Crystal; Symmetry; Case; expt.; Functional; Result
RbLi2F3; I4/mmm; -; -; r2SCAN; "lattice parameter a 3.850 Å; length of lattice vector c 9.747 Å"
Hf₄CuP; P4/mcc; Ni_Cu, 1 of 4 replaced; -; r2SCAN; "lattice parameter a 6.412 Å; length of lattice vector c 5.252 Å; avg. dopant–NN distance (10 neighbors) 2.718 Å; ΔV_atom/V_atom -0.366 %"
Cu3Au-type Ni₃Sn; -; Pb_Sn, 1 of 8 replaced; -; r2SCAN; "lattice parameter a 3.701 Å; avg. dopant–NN distance (12 neighbors) 2.648 Å; ΔV_atom/V_atom 0.797 %"
Ti4Co7Ge6; Im-3m; Zr substituting for Ti, 1 in 8; -; r2SCAN; "lattice parameter a 7.622 Å; avg. dopant–NN distance (12 neighbors) 2.762 Å; ΔV_atom/V_atom 1.224 %"
Ba₂CaTaO₆; C2/m; -; -; r2SCAN; "lattice parameter a 10.40 Å; lattice constant b 5.999 Å; length of lattice vector c 6.039 Å"
MgCe₂Ni₂; P4/mbm; -; a = 7.596, c = 3.767 Å (X-ray diffraction); PBEsol; "lattice parameter a 7.446 Å; length of lattice vector c 3.537 Å; mass density 7.145 g/cm3; avg. NN distance rNN 2.783 Å; shortest interatomic distance 2.719 Å"
CaYNi₂As₂; P6₃/mmc; Mn_Ni, 1 of 12 replaced; -; r2SCAN; "lattice parameter a 4.042 Å; length of lattice vector c 16.05 Å; avg. dopant–NN distance (3 neighbors) 2.396 Å; ΔV_atom/V_atom 0.911 %"
Ca₂Cu₃Ge; P6₃/mmc; Sn_Ge, 1 of 6 replaced; -; r2SCAN; "lattice parameter a 5.362 Å; length of lattice vector c 8.516 Å; avg. dopant–NN distance (6 neighbors) 2.707 Å; ΔV_atom/V_atom 1.605 %"